| crystal | symmetry | system | functional | remark | result | experiment |
|---|---|---|---|---|---|---|
| gamma-HMnO$_2$ | P2$_1$/c | +2.25% [100]/[010] shear strain | CHGNet 0.3.0 (machine-learned potential) | - | E$_{strain}$ 0.520 meV atom⁻¹; shear stress σ$_s$ 0.834 GPa | - |
| tetragonal InNbO$_4$ (indium orthoniobate) | P-4m2 | - | r²SCAN | - | mean atomic volume 11.2 Å³/atom | InNbO4 (P2/c): volume = 11.96 Å³/atom (diffraction) |
| AuAsO2 | R-3m | - | DFT-LDA | - | mean atomic volume 13.8 Å³/atom | - |
| cubic Y$_2$CdSe$_4$ | Fd-3m | P = 2 GPa | TASK | - | hole effective mass m$_h$* harmonically averaged over directions 0.464 m₀ | - |
| MgS | P63mc | at 4.5 GPa | CHGNet 0.3.0 (machine-learned potential) | - | mean atomic volume 21.4 Å³/atom | MgS (Fm-3m) at ambient pressure: volume = 17.61 Å³/atom (diffraction) |
| HfO2 | P42/nmc | +1.5% shear strain between [100] and [001] | GGA-PBE | without LO-TO splitting | maximum zone-center phonon frequency (no LO-TO splitting) 659 1/cm | unstrained HfO2 (P21/c): highest zone-centre phonon = 773 cm⁻¹ (Raman scattering) |
| orthorhombic SrTiO$_2$Se | Pmm2 | - | HSE03 | - | calculated lowest direct band-gap energy E$_{dir}$ 2.069 eV | - |
| rhombohedral GeBi$_2$Te$_4$ | R-3m | -3% (0001) biaxial strain | DFT-LDA | - | mean atomic volume 29.7 Å³/atom | unstrained GeBi2Te4 (R-3m): volume = 29.61 Å³/atom (diffraction) |
| WSSe | - | two-dimensional crystal, +1.2% equibiaxial in-plane strain | r²SCAN | - | lowest optical phonon frequency at Γ (imaginary shown as negative) 201.0 1/cm | - |
| orthorhombic GeSiCSn | Pmn2$_1$ | uniaxial strain ε = -1.5% along [100] | rSCAN | - | calculated energy gap 0.00 eV | - |
| monoclinic InScO$_3$ | C2/m | - | r²SCAN | - | crystal density 5.425 g/cm³; average nearest-neighbor distance 2.057 angstrom; a 12.00 angstrom; lattice parameter b 3.226 angstrom; length of lattice vector c 6.844 angstrom; lattice angle β of the conventional cell 106.2 degrees | - |
| hexagonal WMoCo$_6$ | P-6m2 | - | r²SCAN | - | net magnetization 0.43 μB/atom | - |
| Mn2CoNi | Pmmm | - | PW91 | not the ground state | net magnetization 0.66 μB/atom | - |
| monoclinic Ni$_3$GeSi$_2$ | Pm | uniaxial strain ε = -2% along [001] | r²SCAN | - | mean atomic volume 11.9 Å³/atom | - |
| c-boron monophosphide | - | - | SCAN | - | mean atomic volume 11.6 Å³/atom | volume = 11.68 Å³/atom (diffraction) |
| rhombohedral WPtS$_4$ | R3m | - | PBE+D3(BJ) | - | density of states within about 0.2 eV of the Fermi energy 0.476 states/eV per atom | - |
| NbTa3Si4 | Pmmm | at 20 GPa | r²SCAN | - | a 3.474 angstrom; lattice parameter b 3.654 angstrom; length of lattice vector c 8.982 angstrom; crystal density 10.89 g/cm³; average nearest-neighbor distance 2.524 angstrom; minimum first-shell distance around Ta 2.521 angstrom | - |
| tetragonal PtCo$_2$Al$_6$ | P4/mmm | P = 6 GPa | GGA-PBE | - | relative volume change -4.363 % | - |
| Sc3Al2N5 | R-3m | +1.6% biaxial strain in the (0001) plane | PET-OMat-S+D3(BJ) (machine-learned potential) | - | mean atomic volume 10.3 Å³/atom | - |
| CsCl-type CsAu | Pm-3m | -2% uniaxial strain along [110] | GGA-PBE | without LO-TO splitting | maximum zone-center phonon frequency (no LO-TO splitting) 51 1/cm | - |
| hexagonal MoRu$_4$ | P-6m2 | +1% (0001) biaxial strain | GGA-PBEsol | - | ε$_⊥$ (normal to the (0001) plane) -0.618 % | - |
| orthorhombic Zn$_2$SeTe | Pmc2$_1$ | 67% unlike-species pairs, Pm ordering | Stillinger-Weber (force field) | - | mean atomic volume 25.6 Å³/atom | - |
| tetragonal AgNaO | P4/mmm | - | SevenNet-0 (machine-learned potential) | - | mean atomic volume 16.3 Å³/atom | AgNaO (I-4m2): volume = 17.37 Å³/atom (diffraction) |
| GaN (gallium(III) nitride) | - | two-dimensional crystal | revPBE+D3(BJ) | - | valence band maximum below the vacuum level 5.16 eV | - |
| GeBiSbTe4 | - | two-dimensional crystal | GGA-PBEsol | - | a 4.229 angstrom; average nearest-neighbor distance 2.971 angstrom; thickness d from the bottommost to the topmost atom 11.03 angstrom | - |
| trigonal B$_8$NAs$_4$Sb$_3$ | P3m1 | - | DFT-LDA | - | mean atomic volume 14.0 Å³/atom | - |
| tetragonal CrTiN$_2$ | P4/mmm | - | r²SCAN | - | mean atomic volume 9.3 Å³/atom | - |
| InAlO3 | C2/m | +3% uniaxial strain along [001] | GGA-PBEsol | - | maximum first-shell Al–neighbour separation r$_{max}$ 1.816 angstrom; strain averaged over the two transverse directions -0.903 % | - |
| tetragonal Sr$_2$MnNbO$_6$ | I4/mmm | - | r²SCAN | - | net magnetization 0.00 μB/atom | - |
| orthorhombic CrAlO$_2$Cl$_2$ | Pmm2 | uniaxial strain ε = -1.5% along [010] | LDA+U | doubtful | hole effective mass m$_h$* harmonically averaged over directions 1.032 m₀ | - |
| orthorhombic Ta$_3$Mn$_2$Ga$_6$ | Pmmn | - | GGA-PBE | - | net magnetization 0.39 μB/atom | - |
| Pb4As2S5Te2 | R-3m | - | DFT-LDA | - | mean atomic volume 24.9 Å³/atom | - |